Calculated properties

| Compound | Symmetry | Theory | Remark | Enthalpy of formation [eV per atom] | experiment |
|---|---|---|---|---|---|
| AsTaO4 | Pnna | MACE-MPA-0+D3(BJ) (machine-learned potential) | - | -2.31 | - |
| fluorite TiO2 | Fm-3m | SevenNet-l3i5 (machine-learned potential) | - | -2.76 | TiO2 (rutile, P42/mnm): formation enthalpy -225.7 kcal/mol |
| Fe2Pt3PdNi2 | Pmm2 | SCAN | doubtful: it includes the strain energy of another functional's geometry | -0.32 | - |
| InBGaAl2As5 | R3m | DFT-PBEsol | - | -0.12 | - |
| VSiC2 | P63mc | DFT-PBE | doubtful: it includes the strain energy of another functional's geometry | 0.07 | - |
| LuSi2NbO8 | I-4m2 | DFT-PBE | doubtful: it includes the strain energy of another functional's geometry | -2.81 | - |
| NiFeO2 | P3m1 | DFT-r2SCAN | doubtful: it includes the strain energy of another functional's geometry | -1.17 | - |
| TaHfC2 | R-3m | DFT-PBE | - | -0.87 | - |
| LiBaLaTeO6 | F-43m | r2SCAN+D4 | - | -2.61 | - |
| MgGeSn2O6 | R3 | TPSS | doubtful: it includes the strain energy of another functional's geometry | -1.79 | - |
| AsGaAlP3 | P3m1 | PET-OMat-S (machine-learned potential) | - | -0.16 | - |
| GaInSc2O6 | P-6m2 | DFT-r2SCAN | doubtful: it includes the strain energy of another functional's geometry | -2.84 | - |
| Ti2LaNaO6 | I-42m | SevenNet-0 (machine-learned potential) | - | -3.07 | - |
| CaBa3Br8 | Pm-3m | PET-MAD-S 1.6+D3(BJ) (machine-learned potential) | - | -2.68 | - |
| Pt3Ti2Se10 | P-3m1 | vdW-DF-C09 | doubtful: it includes the strain energy of another functional's geometry | -0.63 | - |
| Mo2Hf3N5 | Immm | PW91 | doubtful: it includes the strain energy of another functional's geometry | -1.19 | - |
| Zn3Ni | Pm-3m | PET-OMat-S (machine-learned potential) | - | -0.16 | - |
| Pt2Ni2GeSi3 | Pm | DFT-r2SCAN | doubtful: it includes the strain energy of another functional's geometry | -0.51 | - |
| RhHf2 | I4/mcm | DFT-PBEsol | - | -0.58 | RhHf2 (Fd-3m): formation enthalpy -201 kJ/mol (give or take 0.016) |
| Ni2PtCo3Fe2 | Pmmm | DFT-PBEsol | - | -0.08 | - |
| ZrMoSe4 | P-6m2 | PET-OMAD-S (machine-learned potential) | doubtful: it includes the strain energy of another functional's geometry | -0.91 | - |
| InBSb2 | R3m | DFT (LDA) | - | 0.45 | - |
| BaTiO2Te | I4mm | DFT-PBE | doubtful: it includes the strain energy of another functional's geometry | -2.07 | - |
| Ga2YN3 | P3m1 | DFT-PBEsol | doubtful: it includes the strain energy of another functional's geometry | -0.76 | - |